Calculated properties

formula	symmetry	system	measured	method	remark	result
L12 Fe3Pt	No. 221	-	ordered moment 2.7 μB (for Fe)	RPBE	-	average DOS within approximately ±0.2 eV of the Fermi level 1.091 states/eV per atom; Fermi velocity averaged over the Fermi surface 2.910 10⁵ m/s; spin polarisation near the Fermi level -66.15 %; maximum spin magnetic moment on a single atom 2.748 μB
defect chalcopyrite cadmium gallium sulfide	-	-	electron mass 0.21 m_e (single crystal, along c, 10 K, analysis of measured exciton spectra)	GGA-PBE	-	conduction-band effective mass 0.22 m0
InAlO3	No. 160	(11-20) in-plane biaxial strain of -1%	-	AM05	-	E_strain 2.024 meV/atom; mean in-plane normal stress in the tension-positive convention -2.929 GPa
IrAl5	R-3c	+1.6% biaxial strain in the (0001) plane	-	GGA-PBEsol	-	V/N 15.1 Å³ per atom
Ba3SrTe4	No. 221	-	-	GGA-PBEsol	-	lowest optical phonon frequency at Γ (imaginary shown as negative) 40.16 cm⁻¹; mean electronic dielectric constant ε∞ 6.258; directionally averaged long-wavelength refractive index 2.502; birefringence (ne − no) 0.000
Sr2TiSnO6	No. 123	-	-	GGA-PBE	-	computed band gap Eg 1.99 eV
Cs4MnSn2O7	No. 2	-	-	PBE+U	-	a-axis length 7.022 Å; lattice constant b 7.871 Å; lattice constant c 7.946 Å
stannic selenide	-	two-dimensional (2D) nanosheet	-	HSE06	-	computed direct band gap 1.889 eV
Mn2FeNi	No. 99	+4.5% strain applied along the [100] axis	-	revPBE	doubtful	average DOS within approximately ±0.2 eV of the Fermi level 1.117 states/eV per atom; Fermi velocity averaged over the Fermi surface 3.017 10⁵ m/s; spin polarisation near the Fermi level 12.30 %; maximum spin magnetic moment on a single atom 2.005 μB
CdZnSe2	No. 160	-	-	GGA-PBEsol	-	lowest optical phonon frequency at Γ (imaginary shown as negative) 40.74 cm⁻¹
Co2PdSi6	No. 71	-	-	GGA-PBE	-	calculated density 5.223 g cm⁻³; nearest-neighbor distance averaged over all atoms 2.344 Å; a-axis length 3.829 Å; lattice constant b 5.696 Å; lattice constant c 11.45 Å; mean bond length between the Pd site and its 8 nearest neighbours 2.494 Å
TiAg	Pm-3m	-	-	WC	-	net spin moment 0.52 μB/atom
Sc4AlN5	No. 166	(0001) plane strained biaxially by +2.4%, remaining dimensions unchanged	-	WC	doubtful: the gap is so narrow that the bands may be crossed or inverted	computed band gap Eg 0.09 eV
PtNiSi	No. 216	(110) in-plane biaxial strain of +3%	-	revPBE	-	average DOS within approximately ±0.2 eV of the Fermi level 0.452 states/eV per atom; Fermi velocity averaged over the Fermi surface 6.153 10⁵ m/s
In4PAsSb2	R3m	-1% biaxial strain in the (0001) plane	-	SevenNet-0 (machine-learned potential)	-	E_strain 1.078 meV/atom; mean in-plane normal stress in the tension-positive convention -0.549 GPa
wurtzite SiGe	-	-	-	HSE06@PBE	-	computed direct band gap 1.070 eV
BaSrFe4Se6	Amm2	spins ferromagnetic	-	HSE06	-	net spin moment 1.33 μB/atom
W2MoN3	P3m1	+1% biaxial strain in the (0001) plane	-	PET-MAD-S 1.6 (machine-learned potential)	-	V/N 12.0 Å³ per atom
ZrHf2S4Se2	No. 156	-	-	PBE+D3(BJ)	-	computed direct band gap 1.211 eV
indium monoarsenide	-	+1.5% strain applied along the [111] axis	-	GGA-PBE	-	lowest optical phonon frequency at Γ (imaginary shown as negative) 197.3 cm⁻¹
Yb2Ti2O7	Fd-3m	-	-	r²SCAN	doubtful: the reference from which the result counts may be unsound	formation energy per atom -3.74 eV atom⁻¹
LaPrCl6	No. 174	(0001) in-plane biaxial strain of +2.4%	-	PET-OMat-S (machine-learned potential)	-	V/N 27.7 Å³ per atom
BiSbIBr5	-	two-dimensional (2D) nanosheet	-	HSE06@PBE	-	computed direct band gap 3.299 eV
ErNbC2	R-3m	-	-	GGA-PBEsol	-	calculated density 9.477 g cm⁻³; nearest-neighbor distance averaged over all atoms 2.280 Å; a-axis length 3.239 Å; lattice constant c 16.44 Å; mean bond length between the Er site and its 6 nearest neighbours 2.403 Å
HfVCSi	No. 160	at a pressure of 10 GPa	-	GGA-PBEsol	-	dilatation ΔV/V -4.936 %
TiPtS2Te2	-	sheet, on the lattice of ZrPtS2Te2	-	GGA-PBE	-	nearest-neighbor distance averaged over all atoms 2.495 Å; vertical distance between the top and bottom atoms 3.057 Å; mean bond length between the Ti site and its 6 nearest neighbours 2.628 Å
Li7TaO6	No. 146	-	-	GGA-PBEsol	-	elastic stiffness constant C33 182.7 GPa; elastic stiffness constant C44 77.81 GPa; Hill-averaged Poisson ratio 0.247; longitudinal acoustic velocity (polycrystalline average) 6.521 km s⁻¹; transverse sound velocity vt of the polycrystalline aggregate 3.781 km s⁻¹; ΘD (elastic) 597.2 K
SnSiO4	No. 20	-	-	PBE+D3(BJ)	-	computed direct band gap 3.056 eV
Nb3AsP2	No. 8	(001) in-plane biaxial strain of +3%	-	LAK	-	average DOS within approximately ±0.4 eV of the Fermi level 0.229 states/eV per atom
MgZn2O3	No. 36	Cmc21 configuration, 44% heteroatomic pairs	-	SevenNet-l3i5+D3(BJ) (machine-learned potential)	-	formation energy per atom -1.87 eV atom⁻¹
LaNiGa2	No. 65	+3.6% strain applied along the [010] axis	-	GGA-PBE	-	a-axis length 4.237 Å; lattice constant b 18.36 Å; lattice constant c 4.199 Å; calculated density 6.851 g cm⁻³; nearest-neighbor distance averaged over all atoms 2.679 Å; minimum distance from Ga to its nearest neighbors 2.489 Å
otavite (cadmium(II) carbonate)	No. 167	(10-10) in-plane biaxial strain of -1.5%	-	GGA-PBE	-	computed direct band gap 3.641 eV